Calculations on the (0001) surface of Cd4Nb2O9 (P-3c1) with r²SCAN yield an ionisation energy of 5.7 eV. With HSE06+D3, we obtain for Cs6Mg5As4S2 (Ibam) a calculated band-gap energy of 2.4 eV. With r²SCAN, we obtain for the (110) monoclinic Cu5Nb4O12 surface (C2/m, no. 12) a surface energy γ of 0.6 J/m^2. With optB86b-vdW, we obtain for Ga6GeIO13F3 (Cm) an enthalpy of formation of -1.7 eV atom⁻¹. Calculations on SrRhGa4 (Pmma) with r²SCAN yield a compression modulus of 67 GPa. Calculations on tetragonal Li3Cd6In3Te4Se8 (P-4, no. 81) with r2SCAN+rVV10 yield a crystallographic density Dx of 5.17 g/cm3, a decomposition energy (negative if stable) of 31 meV atom⁻¹ and an E_coh of 2.95 eV atom⁻¹. With r2SCAN+rVV10, we obtain for SnSbSe2S2 (P-3m1) a mean atomic volume of 25 Å3/atom. With r²SCAN, we obtain for KTlTiO3 (Pbcm) a total magnetic moment per atom of 0.0 μB/atom. Calculations on the (010) orthorhombic NiIrSb2 surface (Pnnm, no. 58) (sites: 1) with RPA, on RPBE's structures yield a RPA adsorption energy of H of -0.46 eV. Calculations on rhombohedral Ca3MoO6 (R-3, no. 148) with r2SCAN+U yield an enthalpy of formation of -2.9 eV atom⁻¹. Calculations on the (100) triclinic Be13Al2Si13P28 surface (P1, no. 1) with r²SCAN (remark: may be polar) yield a surface energy γ of 1.4 J/m^2. Calculations on tetragonal Ba3HgTe3 (P4/nmm, no. 129) with r2SCAN+rVV10 yield a shear modulus G of 13 GPa and an elastic modulus (E) of 35 GPa. Calculations on orthorhombic CoPdGe2 (Pmc2_1, no. 26) with r²SCAN yield a mean atomic volume of 15 Å3/atom. With r2SCAN+rVV10, we obtain for tetragonal CsIr4Al3Si (P4/nmm, no. 129) a calculated band-gap energy of 0.0 eV. Calculations on cubic RuTeSe (P2_13, no. 198) with r2SCAN+rVV10 yield a shear modulus G of 93 GPa and an elastic modulus (E) of 227 GPa. With r²SCAN, we obtain for monoclinic Be7HgPo8 (C2, no. 5) a total magnetic moment per atom of 0.0 μB/atom. Calculations on tetragonal CuCdGeO4 (P4_122, no. 91) with r2SCANh yield a largest atomic magnetic moment of 0.73 Bohr magnetons, a saturation magnetization of 0.00 T and a ferromagnetic stabilization energy relative to the lowest competing magnetic order of -9 meV per magnetic atom. With r2SCAN+rVV10, we obtain for the (112) tetragonal BaMgI4 surface (I4_1/a, no. 88) a surface energy γ of 0.2 J/m^2. With BEEF-vdW, we obtain for RHO-type zeolite SiO2 (Im-3m) a mean atomic volume of 23 Å3/atom. Measurements on SiO2 (P3221) find a volume of 13.03 Å³/atom (diffraction). Calculations on Hf2ON2 (C2/c) with r²SCAN yield a calculated minimum direct energy gap of 2.55 eV. With r²SCAN, we obtain for monoclinic VW8O25 (P2, no. 3) (remark: the magnetic order is undecided) a largest atomic magnetic moment of 0.75 Bohr magnetons, a saturation magnetization of 0.03 T, a magnitude of the spin polarization at the Fermi level of 31 % and a ferromagnetic stabilization energy relative to the lowest competing magnetic order of -1 meV per magnetic atom. With r2SCAN+rVV10, we obtain for hexagonal PbO2 (P6_3mc, no. 186) a compression modulus of 69 GPa. Experiment gives PbO2 (P42/mnm) a bulk modulus of 170 GPa. Calculations on triclinic MoZn4In7Sn4Sb15Br (P1, no. 1) with r2SCAN+rVV10 (remark: the magnetic order is undecided) yield a total magnetic moment per atom of 0.1 μB/atom. With r²SCAN, we obtain for K2MgTe2 (Ibam) a compression modulus of 18 GPa. Calculations on KHf4Nb2N9 (C2/m) with revTPSS yield a total magnetic moment per atom of 0.0 μB/atom. Calculations on the (210) surface of GdAl3 (Pm-3m) with r²SCAN yield a surface energy γ of 1.2 J/m^2. With r2SCAN+rVV10, we obtain for Ba2La12PdTe13 (R-3) an enthalpy of formation of -1.8 eV atom⁻¹. With r²SCAN, we obtain for orthorhombic BeSiN2 (Pna21) a crystallographic density Dx of 3.24 g/cm3, a decomposition energy (negative if stable) of -145 meV atom⁻¹ and an E_coh of 5.90 eV atom⁻¹. In experiments on it, the density is 3.24 g/cm³ (298 K, X-ray). With r²SCAN, we obtain for TiRuBe2 (Fm-3m) a crystallographic density Dx of 6.12 g/cm3, a decomposition energy (negative if stable) of 322 meV atom⁻¹, an E_coh of 4.96 eV atom⁻¹ and an electronic density of states at the Fermi level N(EF) of 0.66 per eV per atom. Calculations on orthorhombic Cs2Sr3Ti4O11F2 (Amm2, no. 38) with HSE yield a calculated band-gap energy of 3.4 eV. Calculations on RbNb3Mo2O14 (Imm2) with HSE yield a total magnetic moment per atom of 0.0 μB/atom. With r2SCAN+rVV10, we obtain for monoclinic Rh2SnAs (P2_1/m, no. 11) a compression modulus of 162 GPa.